PET-OMAD-S (machine-learned potential) predicts that CsPbClI2 in Pmmm (at 3 GPa) has a volume per atom of 36.7 Å³ per atom.
DFT (r2SCAN) gives NbO2 in I41/amd a volume per atom of 11.8 Å³ per atom. Experiment gives NbO2 (I41/a) a volume of 11.68 Å³/atom (diffraction).